PBEsol run on MgLa4Al in P4/mmm finished: elastic constant C11 = 39.61 GPa, elastic constant C12 = 45.17 GPa, elastic constant C13 = 26.94 GPa, elastic constant C33 = 35.95 GPa, elastic constant C44 = 24.20 GPa, Drude plasma energy (mean over directions) = 3.684 eV
PET-OMat-S (machine-learned potential) run on orthorhombic Cu3Ge finished: lowest optical phonon at the zone centre (negative if imaginary) = 100.4 cm⁻¹
PBEsol run on Co2Ni3Ru3 in Immm finished: Poisson's ratio (Hill average) = 0.291, longitudinal speed of sound in a polycrystal = 6.393 km/s, transverse speed of sound in a polycrystal = 3.468 km/s, elastic Debye temperature = 510.6 K
HSE06 run on BrH2I3Tl2 in Fmm2, no. 42 finished: calculated band gap = 2.9 eV
r²SCAN run on CuPt-ordered InSb0.5As0.5 finished: density = 5.560 g/cm³, mean distance to the nearest neighbour = 2.697 Å, lattice constant a = 4.480 Å, lattice constant c = 21.97 Å, mean distance from the Sb site to its 4 nearest neighbours = 2.799 Å
r2SCAN-L run on BiIn in P4/nmm, no. 129, biaxially strained by +2.4% in the (001) plane, cell otherwise fixed finished: mean Fermi velocity = 5.556 10⁵ m/s, energy relative to the unstrained cell = 10.11 meV/atom, mean in-plane stress, positive in tension = 1.801 GPa
HSE06 run on AgNiY2 in Amm2, no. 38, [001]–[100] shear strain: +6.75% finished: calculated band gap = 0.0 eV
r2SCAN+rVV10 run on Re4ScTi in F-43m, no. 216 finished: density of states within about 0.2 eV of the Fermi level = 0.908 states/eV per atom
MACE-MPA-0 (machine-learned potential) run on H3LiZn in R-3c, no. 167 finished: elastic Debye temperature = 424.8 K
B3LYP run on ordered CaSn0.5Ge0.5S2 in P2/m, no. 10, using the Ca2SnGeSe4 cell parameters finished: calculated band gap = 2.4 eV
LDA run on CsF6Os in R-3, no. 148 finished: net magnetic moment = 0.4 μB/atom
PET-OMat-S (machine-learned potential) run on GaIn2Zr in I4/mmm, no. 139 finished: volume = 21 Å³/atom
r²SCAN run on AgBr6CaLiPb in R3, no. 146 finished: formation energy = -1.5 eV/atom
r2SCAN+D3(BJ) run on S2Se4TiZr2 in C2/m, no. 12, +0.75% equibiaxial strain in (010) finished: energy relative to the unstrained cell = 0.715 meV/atom, mean in-plane stress, positive in tension = 0.641 GPa
rev-vdW-DF2 run on Al4CoRh2 in R-3m, no. 166 finished: formation energy = -0.8 eV/atom
r²SCAN run on AsCaH in P2_1/m, no. 11 finished: formation energy = -0.8 eV/atom
PET-OMAD-S (machine-learned potential) run on AgGaTiZn in P4mm, no. 99 finished: shear modulus (Hill average) = 42.22 GPa, Young's modulus (Hill average) = 112.0 GPa, elastic constant C11 = 154.9 GPa, elastic constant C12 = 71.48 GPa, elastic constant C13 = 94.25 GPa, elastic constant C33 = 137.5 GPa
r²SCAN run on Ge4S7O in P1 finished: calculated band gap = 2.3 eV
r²SCAN run on NaO8S2Sc in P-3m1, no. 164 finished: volume = 13 Å³/atom
WC run on ordered CaZn0.5Cd1.5GaAl in C2, no. 5 finished: calculated band gap = 0.0 eV
PBEsol run on CsHF in C2/m, +1.5% uniaxial strain along [100] finished: energy relative to the unstrained cell = 0.568 meV/atom, uniaxial stress, positive in tension = 0.511 GPa
LDA run on Pb3S4Se2Sn3 in P3m1, no. 156 finished: formation energy = -0.5 eV/atom
MACE-MPA-0 (machine-learned potential) run on ordered Hg0.8Zn0.2S0.2Te0.8 in Cm, no. 8 finished: elastic Debye temperature = 149.7 K
r²SCAN run on Mg3Pd2Pt in P4/mmm, no. 123 finished: phonon-limited resistivity at 300 K = 3 μΩ cm
r²SCAN run on Au2BaMgZn2 in P-3m1, no. 164 finished: formation energy = -0.6 eV/atom
r²SCAN run on beta-Mo2O8Zr, [100] axis strained by +2%, remaining dimensions unchanged finished: mean distance to the nearest neighbour = 1.832 Å, shortest distance from Mo to its first shell of neighbours = 1.681 Å, longest distance from Mo to its first shell of neighbours = 2.065 Å
PBEsol+D3(BJ) run on ordered SrBr0.25Cl1.75 in P-43m, no. 215 finished: mean electron effective mass = 0.37 m_e
LDA run on Ru3Ta in P6_3/mmc, no. 194 finished: density of states within about 0.2 eV of the Fermi level = 1.233 states/eV per atom
r2SCAN+D3(BJ)-ATM run on AlInSe4Sr in P4/nbm, no. 125 finished: hole mass (harmonic mean over directions) = 0.837 m_e, highest zone-centre vibration of the computed cell = 383.9 cm⁻¹
r²SCAN run on baddeleyite-type HfO2, -1% equibiaxial strain in (010) (remark: without LO-TO splitting) finished: highest zone-center phonon frequency = 781 cm-1; vs lab value: unstrained HfO2 (P21/c): highest zone-centre phonon = 773 cm⁻¹ (Raman scattering)
HISS run on BiGaO4 in Cmmm, no. 65, [100]–[001] shear strain: +2.25% finished: calculated band gap = 2.4 eV
r²SCAN run on IK3O in Pm-3m, no. 221 finished: volume = 30 Å³/atom; vs lab value: volume = 29.49 Å³/atom (diffraction)